{"formula": "Sn2Ge9Si", "sg": "P3m1", "case": "Sb substituting for Ge (site 7 of 9), 1 in 36", "xc": "SevenNet-0 (machine-learned potential)", "ΔE_sub [eV]": 0.24}
{"formula": "ordered Li3As0.5Sb0.5", "sg": "P-6m2, #187", "case": "neutral F_i defect, 24 atoms per supercell, pure elements as reference", "xc": "AM05", "remark": "doubtful: it includes the strain energy of another functional's geometry", "ΔEf [eV]": -4.14}
{"formula": "NiAu2Zn3", "case": "(101) film, thickness ≈ 9 Å, indices referred to the ordered cell, Ag substituted for the outermost Au", "xc": "HSE06 hybrid DFT", "work function Φ [eV]": 4.03}
{"formula": "Ti2IrAl3", "sg": "P63/mmc", "case": "Ag substituting for Ir, 1 in 6", "xc": "AM05", "DOS near EF (about ±0.4 eV) [states/eV per atom]": 0.980, "spin polarization near the Fermi level [%]": -0.76, "maximum atom-resolved spin moment [μB]": 0.219}
{"formula": "PdTeSe (010) surface", "sg": "P21/m, #11", "case": "11.7 Å slab", "xc": "r2SCAN+SOC", "DOS near EF (about ±0.2 eV) [states/eV per atom]": 0.459}
{"formula": "TiIrO4 (110) surface", "sg": "I41md, #109", "case": "4.6 Å slab", "xc": "DFT-LDA", "calculated electronic band gap [eV]": 0.00}
{"formula": "Fe5Ni4", "sg": "I4/mmm, #139", "xc": "DFT (PBEsol)", "DOS near EF (about ±0.4 eV) [states/eV per atom]": 1.007, "spin polarization near the Fermi level [%]": -41.45, "maximum atom-resolved spin moment [μB]": 2.631}
{"formula": "Sc2InSe", "sg": "P63/mmc, #194", "xc": "PET-OMAD-S (machine-learned potential)", "formation energy [eV atom⁻¹]": -1.06}
{"formula": "cubic Laves phase YbIr2", "case": "neutral V_Ir defect, 24-atom supercell, Yb-rich conditions", "xc": "r2SCAN meta-GGA", "ΔEf [eV]": 0.67}
{"formula": "AuCu5", "sg": "P-62m, #189", "case": "neutral V_Cu defect (next to 3 Au and 9 Cu), 36-site supercell", "xc": "N12", "DOS near EF (about ±0.4 eV) [states/eV per atom]": 0.285}
{"formula": "Sr2AuAl", "sg": "R3m", "xc": "DFT (PBEsol)", "compression modulus [GPa]": 23}
{"formula": "ZrTiPt2Si2", "sg": "R3m, #160", "xc": "PET-MAD-S 1.6 (machine-learned potential)", "remark": "without LO-TO splitting", "top zone-centre optical mode [1/cm]": 339}
{"formula": "CsK2Br3", "sg": "Immm, #71", "xc": "PET-OMat-S (machine-learned potential)", "lowest optical phonon frequency at Γ (imaginary shown as negative) [1/cm]": 37.40}
{"formula": "As5P", "sg": "Aem2, #39", "case": "sheet, 2-layer", "xc": "r2SCAN+D3(BJ)", "remark": "doubtful", "ionization energy [eV]": 4.35}
{"formula": "CaLaN4", "sg": "C2, #5", "case": "Na_Ca defect, 1 in every 4 substituted", "xc": "DFT (PBEsol)", "DOS near EF (about ±0.4 eV) [states/eV per atom]": 0.454}
{"formula": "WGe2", "sg": "I4/mmm, #139", "case": "Zn_Ge defect, 1 in every 18 substituted", "xc": "HSE06 hybrid DFT", "DOS near EF (about ±0.4 eV) [states/eV per atom]": 0.229}
{"formula": "La3NiAlS7", "sg": "P63", "case": "Li substituting for Ni, 1 in 4", "xc": "HSE06 hybrid DFT", "remark": "not the ground state", "calculated largest gap near EF [eV]": 2.070, "calculated energy of the lowest unoccupied state relative to the highest occupied state [eV]": 0.232, "total magnetic moment per cell [μB]": 5, "maximum atom-resolved spin moment [μB]": 1.483}
{"formula": "ferroelectric LiTaO3", "sg": "R3c", "case": "As substituting for Li, 1 in 8", "xc": "TM", "calculated largest gap near EF [eV]": 1.952, "calculated energy of the lowest unoccupied state relative to the highest occupied state [eV]": 0.991, "experiment": "undoped LiTaO3 (R3c): band gap 4.8 eV (powder, UV-vis diffuse reflectance)"}
{"formula": "Sc2IrNi3", "sg": "R-3m, #166", "case": "neutral V_Ir defect, 24-site supercell", "xc": "HSE06 hybrid DFT", "DOS near EF (about ±0.4 eV) [states/eV per atom]": 0.591}
{"formula": "Si31Cl", "sg": "R3m, #160", "xc": "DFT-LDA", "remark": "doubtful", "maximum atom-resolved spin moment [μB]": 0.022}
{"formula": "ZrCu2In", "sg": "Fm-3m", "xc": "r2SCAN+SOC", "formation energy [eV atom⁻¹]": -0.28}
{"formula": "TiRhPdGa", "sg": "I-4m2, #119", "case": "neutral Ti_Ga defect, 32-site supercell", "xc": "r2SCAN meta-GGA", "avg. 1NN radial relaxation around the defect (+ outward, − inward) [Å]": 0.009, "maximum displacement of a host atom from its unrelaxed position [Å]": 0.042}
{"formula": "Sr4Hf3TiO11", "sg": "Pm, #6", "xc": "SevenNet-0 (machine-learned potential)", "mixing energy relative to Sr4Ti4O11 and Sr4Hf4O11 in the Pmm2 structure [meV per atom]": -9.969}
{"formula": "LiSrP", "sg": "P-6m2", "case": "Lu substituting for Sr, 1 in 8", "xc": "DFT (PBEsol)", "remark": "doubtful", "total magnetic moment per cell [μB]": 0.197, "maximum atom-resolved spin moment [μB]": 0.043}
{"formula": "MgYCu2 (110) surface", "sg": "Fm-3m, #225", "case": "11.6 Å slab", "xc": "HSE06 hybrid DFT", "calculated electronic band gap [eV]": 0.00}
{"formula": "YAgAl (11-20) surface", "sg": "P-6m2, #187", "case": "9.1 Å slab", "xc": "DFT (PBEsol)", "remark": "doubtful: the cells may differ in a second way, such as a distortion that only some of them made, so their differences needn't come from the stated change", "DOS near EF (about ±0.2 eV) [states/eV per atom]": 0.946}
{"formula": "Ti3Nb2W2N7", "sg": "P3m1", "xc": "HSE06 hybrid DFT", "formation energy [eV atom⁻¹]": -1.16}
{"formula": "La4N2O (11-20) surface", "sg": "R-3m, #166", "case": "3.6 Å slab", "xc": "r2SCAN meta-GGA", "work function Φ [eV]": 2.81}
{"formula": "Hf2ZrCo3", "sg": "P4/mmm, #123", "case": "Ir_Co defect (14-fold site), 1 in every 12 substituted", "xc": "DFT (PBEsol)", "DOS near EF (about ±0.4 eV) [states/eV per atom]": 0.942, "spin polarization near the Fermi level [%]": -3.99, "total magnetic moment per cell [μB]": 6.98, "maximum atom-resolved spin moment [μB]": 0.961}
{"formula": "BaIrSnGe", "sg": "P4/nmm", "case": "(100) surface, 4.2 Å film", "xc": "DFT-LDA", "remark": "doubtful: it includes the strain energy of another functional's geometry", "surface energy σ [J/m2]": 0.96}
{"formula": "Sc3In2Te6", "sg": "C2/m, #12", "case": "Bi_In defect, 1 in every 6 substituted", "xc": "SOGGA11", "DOS near EF (about ±0.4 eV) [states/eV per atom]": 0.189}
{"formula": "NaSnGaF6", "sg": "P312, #149", "case": "neutral Cu_i defect, 27-site supercell", "xc": "TASK", "calculated energy of the lowest unoccupied state relative to the highest occupied state [eV]": 1.292}